Simulation summary

Calculations on HgBiO2 (P4mm) (at 8 GPa) with PBE yield a lattice parameter a of 3.920 Å, a lattice parameter c of 4.225 Å, a ρ_calc of 11.30 g/cm^3, an average nearest-neighbour interatomic distance of 2.274 Å, a minimum distance from Hg to its nearest neighbors of 2.373 Å and a longest Hg bond length in the first coordination shell of 2.373 Å.

With PBE, we obtain for Ni2In3 (P-3m1, trigonal) (biaxial ε∥ = +2%, (0001) plane) a lattice parameter a of 4.520 Å, a lattice parameter c of 5.303 Å, a ρ_calc of 8.172 g/cm^3, an average nearest-neighbour interatomic distance of 2.641 Å, a minimum distance from Ni to its nearest neighbors of 2.623 Å and a longest Ni bond length in the first coordination shell of 3.000 Å. As measured, unstrained Ni2In3 (P-3m1) has a = 4.387, c = 5.295 Å (diffraction).